GGA-PBEsol run on SnGeN2 in Ima2, (010) surface, 3.9 Å film finished: ionization potential (IP) = 5.00 eV
GGA-PBEsol run on Al2O3, (0001) film, ca. 13 Å thick, outermost aluminum exchanged for scandium finished: ionization potential (IP) = 2.90 eV
HSE06@PBE run on rhombohedral MoS2, sheet, number of layers: 1 finished: ionization potential (IP) = 6.14 eV; vs lab value: MoS2 (2H monolayer, P63/mmc): ionisation energy = 6.02 eV (monolayer, UPS)
LDA run on trigonal AsGa2N (11-20) surface in P3m1, thickness t = 9.0 Å finished: ionization potential (IP) = 4.81 eV
LDA run on GaAlAsSb in P3m1, (11-20) surface, 6.2 Å film finished: ionization potential (IP) = 5.27 eV
GGA-PBEsol run on tetragonal BrCl2Na3 (110) surface in I4/mmm, thickness t = 8.6 Å finished: ionization potential (IP) = 6.52 eV
GGA-PBEsol run on trigonal AlGa2N3 (11-20) surface in P3m1, thickness t = 9.5 Å finished: ionization potential (IP) = 5.76 eV
GGA-PBEsol run on Mg3NiC4 in Immm, (010) surface, 8.6 Å film finished: ionization potential (IP) = 3.93 eV